First-principles data

MgLuLi2 in Fm-3m, (110) surface, 12.5 Å film / DFT (PBE) / nearest-neighbor distance averaged over all atoms 2.978 Å / geometric slab thickness excluding atomic radii 11.20 Å / separation of the closest pair of atoms 2.833 Å
MgZn3S3Se in R3m / DFT (PBE) / calculated largest eigenvalue gap in the neighborhood of the Fermi level 1.643 eV / calculated E_LUMO − E_HOMO 1.643 eV
CuPt-type In₀.₅Al₀.₅P, (112̄0) facet, film 4.0 angstroms in thickness / HSE03 / ionization potential 6.07 eV
β-molybdenum disilicide, (0001) facet, film 8.8 angstroms in thickness / DFT (PBEsol) / surface energy σ 2.29 J m⁻²
ordered Hf₀.₅Zr₀.₅N in P6̄m2 / rSCAN / electronic density of states near the Fermi level (within about 0.4 eV) 0.240 states/eV per atom
InGa3S4 in Pm / DFT (PBEsol) / cell volume per atom 20.7 Å^3/atom
L11 PtCu in R-3m, (11-20) surface, 9.6 Å film / DFT (PBE) / surface energy σ 1.86 J m⁻²
Mo3TlTe3 in P63/m, (0001) surface, 9.2 Å film / DFT (PBEsol) / ionization potential 4.52 eV
Ga₃As₂Bi in I4̄m2, (100) facet, film 8.5 angstroms in thickness / PBEsol+D3(BJ) (remark: doubtful: it includes the strain energy of another functional's geometry) / surface energy σ 0.79 J m⁻²
Al₃Ga₂InAs₄P₂ in P1 / DFT (PBEsol) / cell volume per atom 22.7 Å^3/atom
SiO₂ (silica), (0001) surface slab, approximately 7 Å thick / DFT (PBE) / ionization potential 8.43 eV
t-hafnium oxide, (100) facet, film 8.9 angstroms in thickness / LAK / ionization potential 5.39 eV
ordered Mg₀.₅Zn₀.₅O in P4̄m2, Ag substituting for Mg, substitution level 1/8 / DFT (PBEsol) / M_tot per cell 1 Bohr magnetons / max. atomic spin moment ms 0.310 Bohr magnetons
ordered Ga₀.₇₅Al₀.₂₅As₀.₁₂₅P₀.₆₂₅Sb₀.₂₅ in Pm / PET-OMAD-S (machine-learned potential) / cell volume per atom 22.4 Å^3/atom
GeCSi6 in R3 / GFN1-xTB (tight binding) (remark: doubtful: the reference from which the result counts may be unsound) / ΔE_mix vs. R3̄ GeSi₃ and R3̄ CSi₃ 127.8 meV/atom
Ag in Fm-3m, Ba substituting for Ag, 3.7% Ba / DFT (r2SCAN) (remark: doubtful: the k-mesh, or the interpolation on it, may be too coarse) / electronic density of states near the Fermi level (within about 0.4 eV) 0.290 states/eV per atom
Ni₃Pd₂Co in Amm2 / EAM (force field) / incompressibility 157 GPa
AlGaInAs₃ in P3m1, (112̄0) facet, film 6.2 angstroms in thickness / revPBE / calculated lowest direct band-gap energy E_dir 0.761 eV
ScAlO₃ (scandium aluminate) in C2/m / RPBE (remark: doubtful) / hole effective mass mh* harmonically averaged over directions 2.362 m₀
rock-salt ScN in Fm-3m / PET-OMAD-S (machine-learned potential) / ΔEf -2.11 eV/atom; vs expt.: formation enthalpy -75 kcal/mol (298 K)
ordered W₀.₅Mo₀.₅S₂, neutral Mo-site vacancy in a sheet, 36-atom supercell / hybrid DFT (HSE06) / electron affinity 5.46 eV
TaNbAsP in Imm2, (100) surface, 10.1 Å film / PW91 / electron work function 4.65 eV
MnFe2Ni9 in P4/mmm / DFT (PBEsol) / ΔEf -0.09 eV/atom
ZrSe₂ (zirconium diselenide) in Pca2₁, (100) facet, film 10.0 angstroms in thickness / HSE06@PBE / ionization potential 4.41 eV; vs expt.: ZrSe2 (P-3m1): ionisation energy 6.12 eV (single crystal, (001) face, photoemission)